formula  symmetry  case  theory  remark  result  observed
Li1 Mn3 Na1 O7  Fmmm  -  PBE+U  -  largest spin moment on one atom 3.140 μB  -
Cr1 Ge1 O3  R-3  -  DFT-LDA  -  largest spin moment on one atom 2.262 μB  -
Fe1 Ni3 Zr2  R-3m  -  DFT (PBEsol)  doubtful  largest spin moment on one atom 1.209 μB  -
F2 Ge1 O4 V2  Pnma  +2% biaxial strain parallel to (100), zero out-of-plane strain  r2SCAN meta-GGA  -  largest spin moment on one atom 1.513 μB; energy relative to the unstrained cell -6.026 meV/atom; mean in-plane stress, positive in tension 4.567 GPa  -
CuCr2O4  Fd-3m  -  DFT (PBE)  -  largest spin moment on one atom 2.585 μB  CuCr2O4 (Fddd): ordered moment 2.61 μB (for Cr, 2 K, neutron powder diffraction)
Eu2 Ga10 Os3  P4/mbm  -  PBE+U  -  largest spin moment on one atom 6.660 μB  -
Be3 F9 Fe1 Na1  P-6c2  -  PBE+U  -  largest spin moment on one atom 3.800 μB  -
Mn1 O3 Zn1  R-3  -  PBE+U  -  largest spin moment on one atom 3.170 μB  -
B2 C5 Cr2 Lu5  Cmmm  -  DFT (PBE)  -  largest spin moment on one atom 0.000 μB  -
Ag1 Co1 O4 Sn1  Imma  -  r2SCAN meta-GGA  -  largest spin moment on one atom 0.000 μB  -
Ba3Cr2MoO9  P63/mmc  -  r2SCAN meta-GGA  -  largest spin moment on one atom 2.730 μB  -
Rb2NaCo3F12  C2/m  -  r2SCAN meta-GGA  -  largest spin moment on one atom 3.220 μB  -
Co4 Ni1 Ru5  P4/mmm  keeping the Fe5Co4Ni lattice  DFT (PBEsol)  -  largest spin moment on one atom 1.128 μB  -
Li3NiIrO5  P-1  -  PBE+U  -  largest spin moment on one atom 1.730 μB  -
Au1 Cr1 O4 Sr2  P4/mmm  -  revPBE  not the ground state  largest spin moment on one atom 2.861 μB  -
Co3 F7 Na1  C2/c  -  PBE+U  -  largest spin moment on one atom 2.810 μB  -
Cu2AgF3  P-3m1  -  r2SCAN meta-GGA  -  largest spin moment on one atom 0.162 μB  -
Cr1 Cs4 F12 Pt1  R-3m  -  DFT (PBEsol)  -  largest spin moment on one atom 2.050 μB  -
Ge1 Ni4 O8 Sn1  F-43m  -  r2SCAN meta-GGA  -  largest spin moment on one atom 1.670 μB  -
F1 Li2 Mn1 O2  Cc  under biaxial strain of -2% in the (001) plane  r2SCAN meta-GGA  -  largest spin moment on one atom 3.318 μB  -
Fe6 Ge6 In1  P6/mmm  -  DFT (PBE)  -  largest spin moment on one atom 1.940 μB  -
B3 Fe15 Gd2 Pt2  R-3m  -  PBE+U  -  largest spin moment on one atom 7.040 μB  -
Ge4 Mn3 O12 Sr1  Im-3  -  PBE+U  -  largest spin moment on one atom 4.630 μB  -
Gd2NCl3  Pbcn  -  PBE+U  -  largest spin moment on one atom 6.860 μB  -
Cr1 O6 W1  P4/mmm  under biaxial strain of -3% in the (001) plane  PBEsol+U  doubtful  largest spin moment on one atom 0.388 μB  -
Li2VCrO4  C2/c  -  PBE+U  -  largest spin moment on one atom 2.960 μB  -
Fe1 Ge1 Ni1 O4  Pnma  -  PBE+U  -  largest spin moment on one atom 3.750 μB  -
GdLa2Cd2As6  C2/m  -  PBE+U  -  largest spin moment on one atom 6.900 μB  -
Cr2 O13 Sr2 Ti4  C2/m  -  r2SCAN meta-GGA  -  largest spin moment on one atom 2.810 μB  -
Mn2 Mo4 Ru7  R-3m  -  DFT (PBE)  -  largest spin moment on one atom 3.610 μB  -
K4MgNi3F12  Im-3m  -  PBE+U  -  largest spin moment on one atom 1.840 μB  -
Ca4FeTaO8  Cmmm  -  PBE+U  -  largest spin moment on one atom 4.115 μB  -